formula; space group; system; method; remark; result; lab value
Ru2Al3; I4/mmm; +1.12% shear strain between [100] and [001]; GGA-PBEsol; -; "density of states within about 0.2 eV of the Fermi energy 0.280 states/eV per atom; strain energy E_s 0.644 meV atom⁻¹; shear stress 1.357 GPa"; -
orthorhombic ZrPd5; Cmmm; -; GGA-PBEsol; -; lowest q = 0 optical phonon frequency ν_opt (minus sign if imaginary) 124.6 cm⁻¹; -
tetragonal MnNi2Al3; P4/mmm; -; HSE06 hybrid DFT; -; net magnetic moment μ 0.57 μB per atom; -
Ti2Ir2NiCuAl2; P-4m2; -; r2SCAN meta-GGA; -; formation energy per atom -0.79 eV atom⁻¹; -
rhombohedral ordered In0.75Ga0.25As0.75Sb0.25; R3m; -; r2SCAN meta-GGA; -; "cell parameter a 4.327 angstrom; length of lattice vector c 42.34 angstrom; volumetric mass density 5.521 g/cm3; average distance from each atom to its closest neighbor 2.599 angstrom"; -
rhombohedral LaPdAuAg; R3m; -; mBEEF; -; formation energy per atom -0.66 eV atom⁻¹; -
orthorhombic HfTaPt4; Pmmm; -; PET-OMat-S (machine-learned potential); without LO-TO splitting; maximum zone-center phonon frequency (no LO-TO splitting) 169 cm⁻¹; -
tetragonal ordered Mg0.8Zn0.2O; I4/m; -; rigid-ion Morse (force field); -; "arithmetic mean of the Voigt and Reuss shear moduli 103.2 GPa; aggregate Young's modulus Y (VRH) 258.1 GPa; C11 305.1 GPa; C12 104.2 GPa; C13 108.5 GPa; C33 298.5 GPa"; -
body-centered cubic sulphur hexafluoride; -; -; r²SCAN+D3(BJ); without LO-TO splitting; maximum zone-center phonon frequency (no LO-TO splitting) 873 cm⁻¹; -
orthorhombic ordered Cs0.5Rb0.5LiZnO2; C222; uniaxial strain ∥ [001]: +2%; r²SCAN+D3(BJ)-ATM; -; "strain energy E_s 2.111 meV atom⁻¹; uniaxial normal stress (compression negative) 2.344 GPa"; -
rhombohedral ordered Cd0.25Zn0.75S0.75Se0.25; R3m; -; Stillinger-Weber (force field); -; average volume per atom 21.8 A^3/atom; -
wurtzite aluminum antimonide; P63mc; (0001) biaxial strain, ε = -0.75%; GGA-PBEsol; -; average volume per atom 28.8 A^3/atom; unstrained AlSb (F-43m): volume = 28.86 Å³/atom (diffraction)
triclinic BaSrAgAuO4; P-1; -; SevenNet-l3i5 (machine-learned potential); -; "arithmetic mean of the Voigt and Reuss shear moduli 25.96 GPa; aggregate Young's modulus Y (VRH) 69.33 GPa; largest normal-mode wavenumber at the simulation cell's Brillouin-zone center 528.2 cm⁻¹; Sr2AgAuO4–Ba2AgAuO4 mixing energy (C2/m endmembers as reference) 3.321 meV atom⁻¹; ν_H 0.335; speed of sound (longitudinal, polycrystalline) 3.863 km s⁻¹"; -
tetragonal TiRhAl5; P4/mmm; -; GGA-PBEsol; -; "lowest q = 0 optical phonon frequency ν_opt (minus sign if imaginary) 163.6 cm⁻¹; phonon-limited in-plane resistivity ρ_ab at 300 K 14.62 uOhm cm; phonon contribution to the c-axis resistivity at 300 K 21.74 uOhm cm; e-ph coupling constant 0.374; electronic mean free path at T = 300 K 9.534 nm"; -
monoclinic La2CrMoO8; C2; uniaxial strain ∥ [001]: +3%; PBEsol0; -; calculated bandgap 2.72 eV; -
tetragonal MgY2Sc; P4/mmm; -; HSE06 hybrid DFT; -; lowest q = 0 optical phonon frequency ν_opt (minus sign if imaginary) 93.48 cm⁻¹; -